Computed values

According to HSE06, ZnSnF₆ (space group R3̄) (under biaxial strain of +3% in the (0001) plane) has a theoretical smallest direct gap of 6.319 eV.

At the HLE16 level, Rb₂PdF₆ (space group P3̄m1) (at the lattice parameters of K₂PdF₆) shows an average high-frequency dielectric constant of 2.419, an orientationally averaged refractive index in the long-wavelength limit of 1.555 and an extraordinary minus ordinary refractive index of -0.050.

According to GLLB-SC, ZnSiN2 (space group R-3m) (+0.5% uniaxial strain along [0001]) has a theoretical smallest direct gap of 4.469 eV.

At the r²SCAN0 level, CdGeTeO₆ (space group P312) shows a mean atomic volume of 11.7 Å³ per atom.

At the r2SCAN level, Be₄Si₃CN₈ (space group C2) shows a cell parameter a of 8.741 angstrom, a b-axis lattice constant of 6.734 angstrom, a lattice constant c of 5.602 angstrom, a crystallographic density Dx of 3.143 g/cm^3, an average distance from each atom to its closest neighbor of 1.636 angstrom and a β (conventional cell) of 128.5 degrees.

At the HSE12+SOC level, Cu₂MgSiS₂Te₂ (space group Fmm2) shows a direction-averaged hole mass mh (harmonic mean) of 0.425 m₀, a Voigt–Reuss–Hill shear modulus of 25.61 GPa, a VRH-averaged elastic modulus E of 66.88 GPa, a maximum phonon frequency at Γ (simulation cell) of 461.6 cm⁻¹, a polycrystalline Poisson's ratio ν (Hill average) of 0.306 and a longitudinal acoustic velocity (polycrystalline average) of 4.512 km s⁻¹.

According to HSE06, HfGeS (space group P4/nmm) has a mean atomic volume of 17.3 Å³ per atom. When it is measured, the volume is 17.25 Å³/atom (diffraction).

According to PBEsol, WRu₃ (space group Pmmn) has a transverse sound velocity vt of the polycrystalline aggregate of 3.535 km s⁻¹ and a Debye temperature ΘD from the average sound velocity of 487.4 K.

According to HSEsol, WVTe4 (space group R3m) (on the lattice of WMoTe4) has a net magnetic moment μ of 0.17 μB per atom.

According to PET-MAD-S 1.6 (machine-learned potential), Ba₂SrSO₆ (space group Fm3̄m) (at a pressure of 3 GPa) has a mean atomic volume of 13.3 Å³ per atom.

According to HSE06, YIr2Al3 (space group P6/mmm) has a theoretical band gap of 0.00 eV.

According to HISS, BaCaBeSb₂ (space group Cmc2₁) has a mean atomic volume of 29.9 Å³ per atom.